Q: What does hybrid DFT (HSE06) give for tetragonal ZnGa2SiN4 in I-4?
A: The volume is 10.8 Å³ per atom.

Task: estimate the r2SCAN+U result for triclinic Mg8Ni5O14 in P-1 (temperature: 300).
Answer: share of the heat-carrying phonons' scattering that is by four-phonon collisions at 300 K by the Boltzmann equation in r2SCAN+U 3.3 % and free path beyond which half of the heat is carried at 300 K by the Boltzmann equation in r2SCAN+U 62.9 nm

Q: What does DFT (r2SCAN) give for Ag3Hg2In in P2/c?
A: The bulk modulus is 73 GPa.

Task: estimate the r2SCAN with the coupling to phonons result for monoclinic Ti3VSi4 in Pm.
Answer: Sommerfeld coefficient γ in r2SCAN 13.37 mJ/(mol K²)

Q: What does r2SCAN+rVV10 give for rhombohedral CaSb2Te4 in R-3m?
A: The lattice thermal conductivity along a at 300 K by the Boltzmann equation in r2SCAN is 2.69 W/(m K), the lattice thermal conductivity along b at 300 K by the Boltzmann equation in r2SCAN is 2.69 W/(m K), the lattice thermal conductivity along c at 300 K by the Boltzmann equation in r2SCAN is 0.90 W/(m K), the free path beyond which half of the heat is carried at 300 K by the Boltzmann equation in r2SCAN is 19.5 nm, the mean lattice thermal conductivity with one isotope of each element at 300 K by the Boltzmann equation in r2SCAN is 2.11 W/(m K) and the share of the heat-carrying phonons' scattering that is by four-phonon collisions at 300 K by the Boltzmann equation in r2SCAN is 10.1 %.

Task: estimate the hybrid DFT (HSE06) result for Pb3AuSbS5 in Cm.
Answer: calculated least direct gap 1.08 eV

Task: estimate the DFT (r2SCAN) result for a (103)-oriented tetragonal HgAl2SiSb4 surface in I-42m.
Answer: surface energy 0.59 J/m²

Task: estimate the r2SCAN, with independent particles result for FeB-type MnB.
Answer: film's extinction coefficient k at 193 nm 2.00, film's refractive index n at 193 nm 1.92 and thickness for an optical density of 3 at 193 nm 53 nm

Task: estimate the hybrid DFT (HSE06) result for orthorhombic BaSrGe in Pnma.
Answer: calculated least direct gap 0.33 eV and calculated band gap with spin-orbit coupling 0.34 eV

Q: What does DFT-PBEsol give for rhombohedral Si3BC3N in R3m?
A: The calculated least direct gap is 0.91 eV.

Task: estimate the DFT (r2SCAN) result for a (10-13)-oriented trigonal KNa3Li4(O2)4 surface in P-3m1.
Answer: surface energy 0.72 J/m²

Task: estimate the r2SCAN+rVV10 result for tetragonal ordered Mg0.2Hg0.8S in I-4m2.
Answer: formation energy -0.48 eV per atom

Q: What does r2SCAN+rVV10 give for TmTh2Pt2AgSn3 in P3m1 (remark: 4f moments left out)?
A: The magnetic moment is 0.00 μB per atom.

Task: estimate the DFT (r2SCAN) result for monoclinic HgCd2ZnSb4 in Pc.
Answer: lattice thermal conductivity along a at 300 K by the Boltzmann equation in r2SCAN 0.33 W/(m K), lattice thermal conductivity along b at 300 K by the Boltzmann equation in r2SCAN 0.41 W/(m K), lattice thermal conductivity along c at 300 K by the Boltzmann equation in r2SCAN 0.39 W/(m K), free path beyond which half of the heat is carried at 300 K by the Boltzmann equation in r2SCAN 21.8 nm, mean lattice thermal conductivity with one isotope of each element at 300 K by the Boltzmann equation in r2SCAN 0.38 W/(m K) and share of the heat-carrying phonons' scattering that is by four-phonon collisions at 300 K by the Boltzmann equation in r2SCAN 28.9 %

Q: What does DFT (r2SCAN) give for cubic Zr8N7 in Fm-3m (spin-orbit: if heavy)?
A: The logarithmic mean energy of the phonons that couple in r2SCAN, with any correction for spin-orbit coupling is 28.9 meV, the London penetration depth without defects in r2SCAN, with any correction for spin-orbit coupling is 69 nm, the coherence length without defects in r2SCAN, with any correction for spin-orbit coupling is 38 nm, the spread of the superconducting gap over the Fermi surface in r2SCAN, with any correction for spin-orbit coupling is 53 % and the product of λ and the phonons' mean square energy in r2SCAN, with any correction for spin-orbit coupling is 990 meV².

Task: estimate the DFT (r2SCAN) result for HP-Bi2O3.
Answer: electronic permittivity by r2SCAN 6.38

Q: What does DFT (r2SCAN) give for monoclinic GaVO4 in Cc (remark: without LO-TO splitting)?
A: The highest zone-center phonon is 1008 cm⁻¹.

Task: estimate the r2SCAN+rVV10 result for BiNF in R3m.
Answer: formation energy -0.46 eV per atom

Q: What does DFT (r2SCAN) give for trigonal Li4SnC4 in P-3m1?
A: The formation energy is -0.16 eV per atom.

Q: What does r2SCAN+rVV10 give for monoclinic Ag3PS4 in C2?
A: The formation energy is -0.24 eV per atom.

Task: estimate the strained cells' stresses (r2SCAN+rVV10) result for rhombohedral KTlBi2Te4 in R-3m (temperature: 600, bands: hse06, carriers: holes, doping: 19).
Answer: longitudinal modulus, as AMSET was given it 57 GPa

Task: estimate the DFT (r2SCAN) result for the (110) surface of YTa2O5N in Pc.
Answer: surface energy 1.50 J/m²

Task: estimate the hybrid DFT (HSE06) result for Y2Bi2O7 in P21.
Answer: calculated least direct gap 2.39 eV

Q: What does hybrid DFT (HSE06) give for monoclinic TaSbO4 in C2/c?
A: The calculated band gap is 3.67 eV.
In experiments on TaSbO4 (Pna21), the band gap is 3.7 eV (powder, diffuse reflectance).